Calculated properties

When rhombohedral GeSi6C7 (space group R3m) is calculated with MACE-MPA-0 (machine-learned potential), the heat of formation is -0.17 eV atom⁻¹. We ran PBEsol on tetragonal Na4BN2Cl (space group P4/mmm) (using the Cu4BN2Cl cell parameters) (remark: without LO-TO splitting) and found that its highest Γ-point phonon frequency is 1668 cm^-1. When InGa3N2As2 (space group Pm) is calculated with PBE+SOC, the computed band gap is 0.00 eV. We ran PBE on KFe2S6 (space group Fd-3m) (remark: not the ground state) and found that its DOS within ~0.4 eV of E_F is 0.802 states/eV per atom, its spin polarization P close to the Fermi level is -32.25 % and its maximum atom-resolved spin moment is 1.769 μ_B. We ran PBE on trigonal ordered Mg0.5Zn0.5Se (space group P3m1) (+2.25% strain applied along the [11-20] axis) and found that its average volume per atom is 25.5 Å³ per atom. When CoPt3Si4 (space group Pm) is calculated with LDA (remark: doubtful: it includes the strain energy of another functional's geometry), the heat of formation is -0.74 eV atom⁻¹. When rhombohedral Bi (space group R-3m) is calculated with PET-MAD-S 1.6 (machine-learned potential), the average volume per atom is 36.8 Å³ per atom. In experiments on it, the volume is 35.38 Å³/atom (diffraction). We ran PBEsol on LaLuO3 (space group P3m1) (-0.75% uniaxial strain along [11-20]) (remark: without LO-TO splitting) and found that its highest Γ-point phonon frequency is 528 cm^-1.